tin disulfide (Ibam, #72) / r2SCAN+rVV10 / formation energy: -0.36 eV/atom [measured: SnS2 (hexagonal, P-3m1): formation enthalpy = -153.6 kJ/mol, or -0.5307 eV/atom (298.15 K)]
Rb2W2O7 (C2/c) / r2SCAN / density: 4.99 g/cm³ / energy above competing phases: 67 meV/atom / cohesive energy: 5.71 eV/atom
orthorhombic CoSe2 (Pnnm) / r2SCAN+rVV10 / bulk modulus: 105 GPa
SnO(SO$_{4}$) (P$\bar{1}$, #2) / HSE06 / volume: 12.7 Å³/atom
wurtzite-derived zinc antimony nitride / r2SCAN+rVV10 / theoretical least direct gap: 0.63 eV [measured: Zn2SbN3 (alloy, P63mc): band gap = 1.55 eV (film, 4.25 K, near-band-edge photoluminescence)]
Cs$_{4}$NbSbS$_{3}$ (R3m, #160) / r2SCAN+rVV10 / formation energy: -1.10 eV/atom
Ti4AuB7 (P-3m1) / r2SCAN (remark: with spin-orbit coupling) / energy above competing phases: 32 meV/atom
full-Heusler Ru$_{2}$VGe / r2SCAN / bulk modulus: 258 GPa